First-principles data

PdMg3 [Pm-3m] / GGA-PBE / atomic volume 18.5 Å³ per atom; vs experiment: PdMg3 (P63cm): volume = 19.39 Å³/atom (293 K, diffraction)
CaPbSn$_{2}$O$_{6}$ [P4/mmm], at p = 5 GPa / PET-OMat-S (machine-learned potential) / atomic volume 13.3 Å³ per atom
Ca2YMn3O8 [P4/mmm] / PBE+U / atomic volume 12.4 Å³ per atom
Ta$_{2}$V$_{3}$CN$_{4}$ [P3m1], biaxial ε$_{∥}$ = +1.2%, (10$\bar{1}$0) plane / GGA-PBE / atomic volume 9.9 Å³ per atom
Sn$_{2}$HfGeSi$_{2}$N$_{8}$ [Pm], biaxial ε$_{∥}$ = -0.8%, (001) plane / DFT-LDA / atomic volume 13.2 Å³ per atom
ZnSc2O4 [Fd-3m] / r²SCAN+D3(BJ) / atomic volume 11.8 Å³ per atom
Co$_{3}$NiGe$_{2}$Si$_{2}$ [Pm] / GGA-PBE / atomic volume 12.7 Å³ per atom
WMo3Te8 [Imm2], at 3 GPa / r²SCAN+rVV10 / atomic volume 24.2 Å³ per atom
cubic SrHfO3 [Pm-3m] / PET-OMat-S (machine-learned potential) / atomic volume 14.2 Å³ per atom
InGaPSb [Pmm2] / GGA-PBE / atomic volume 28.1 Å³ per atom
alpha-Ti$_{3}$AlC$_{2}$, [0001] axis strained uniaxially by +3% / PET-MAD-S 1.6 (machine-learned potential) / atomic volume 13.0 Å³ per atom
GeSc$_{2}$Se$_{2}$Te$_{2}$ [R3m] / DFT-LDA / atomic volume 25.3 Å³ per atom
tiemannite (HgSe), biaxial ε$_{∥}$ = -2.4%, (111) plane / DFT-LDA / atomic volume 27.4 Å³ per atom; vs experiment: unstrained HgSe (F-43m): volume = 28.15 Å³/atom (diffraction)
Zn$_{2}$PCl [P3m1] / DFT-LDA / atomic volume 21.0 Å³ per atom
β-SiC, biaxial ε$_{∥}$ = +2%, (001) plane / Tersoff (force field) / atomic volume 10.6 Å³ per atom; vs experiment: unstrained SiC (F-43m): volume = 10.35 Å³/atom (diffraction)
Si$_{2}$GeO$_{6}$ [C222], biaxial ε$_{∥}$ = -2%, (010) plane / PBE+D3(BJ) / atomic volume 14.4 Å³ per atom
Pb$_{2}$ZrSnO$_{6}$ [Amm2], biaxial ε$_{∥}$ = -1.5%, (100) plane / PET-OMAD-S (machine-learned potential) / atomic volume 13.8 Å³ per atom
cubic SrTiO$_{3}$ [Pm$\bar{3}$m], [111] axis strained uniaxially by +1.5% / DFT-LDA / atomic volume 11.5 Å³ per atom; vs experiment: unstrained SrTiO3 (Pm-3m): volume = 11.91 Å³/atom (diffraction)
Zr$_{2}$GeSiO$_{8}$ [I$\bar{4}$], biaxial ε$_{∥}$ = -1.5%, (110) plane / PET-OMat-S (machine-learned potential) / atomic volume 10.2 Å³ per atom
TaNb2N3 [Immm] / PET-MAD-S 1.6 (machine-learned potential) / atomic volume 10.9 Å³ per atom
YInN$_{2}$ [P4/nmm] / GGA-PBE / atomic volume 14.0 Å³ per atom
L12 Fe$_{3}$Pd / GGA-PBE / atomic volume 13.0 Å³ per atom; vs experiment: volume = 13.91 Å³/atom (diffraction)
Ti [Im-3m] / r2SCAN meta-GGA / atomic volume 17.2 Å³ per atom; vs experiment: volume = 17.68 Å³/atom (298 K, diffraction)
Cu$_{2}$InAlO$_{4}$ [P$\bar{3}$m1] / DFT-LDA / atomic volume 11.4 Å³ per atom